Calculated properties

crystal, symmetry, case, theory, remark, result, measured
hexagonal Sc3Cu2Sn3, "P-62m, #189", -, GAM, -, volume per atom 20.3 Å³/atom, -
rhombohedral MnRu2Al, "R-3m, #166", -, AM05, -, computed VBM–CBM gap 0.00 eV, -
tetragonal GaAl6BN8, "P-4m2, #115", -1% biaxial strain in the (001) plane, DFT-PBEsol, -, volume per atom 9.8 Å³/atom, -
tetragonal Ni3ZnAl2, "P4/mmm, #123", -, HISS, -, lowest Γ-point phonon frequency excluding acoustic modes (imaginary reported as negative) 140.2 1/cm, -
YAlO3, Pnma, "+2.4% uniaxial strain along [100], other dimensions held", rMS-RPBEl, -, computed VBM–CBM gap 5.97 eV, -
Cs2MgSnCl6, Fm-3m, -, DFT (r2SCAN), -, electron effective mass 0.47 m0, -
orthorhombic Ba2Zn2SiPb, "Amm2, #38", -, SG4, -, electronic DOS in a window of about ±0.4 eV centered on the Fermi energy 0.428 states/eV per atom, -
Pb4SeTe3, P4/mmm, -, DFT-PBEsol, -, heat of formation -0.40 eV atom⁻¹, -
delafossite AgInO2, R-3m, -1% uniaxial strain along [11-20], MACE-MPA-0 (machine-learned potential), without LO-TO splitting, highest Γ-point phonon frequency 523 1/cm, "unstrained AgInO2 (3-layer polytype, R-3m): highest zone-centre phonon 614 cm⁻¹ (powder, Raman)"
WRu3N4, Pmm2, -, DFT-PBEsol, -, electronic DOS in a window of about ±0.2 eV centered on the Fermi energy 0.616 states/eV per atom, -
orthorhombic CrAu5, "Cmmm, #65", -, DFT-PBEsol, -, polycrystalline shear wave velocity 1.468 km s⁻¹; Debye temperature ΘD from the average sound velocity 193.8 K, -
tetragonal ordered CuGa0.5Al0.5Se2, "I-42m, #121", -, MACE-MPA-0 (machine-learned potential), without LO-TO splitting, highest Γ-point phonon frequency 335 1/cm, -
monoclinic TiSn2Se6, "C2/m, #12", -2.4% uniaxial strain along [010], rVV10, -, computed VBM–CBM gap 0.00 eV, -
CsCl-type LaIn, "Pm-3m, #221", -, DFT-PBEsol, -, computed VBM–CBM gap 0.00 eV, -
tetragonal Cs2AlH5, "P4/mmm, #123", -, DFT (r2SCAN), without LO-TO splitting, highest Γ-point phonon frequency 1510 1/cm, -
hexagonal Co6ZnGaSn4, "P6/mmm, #191", -, hybrid DFT (HSE06), doubtful: the reference from which the result counts may be unsound, heat of formation -0.03 eV atom⁻¹, -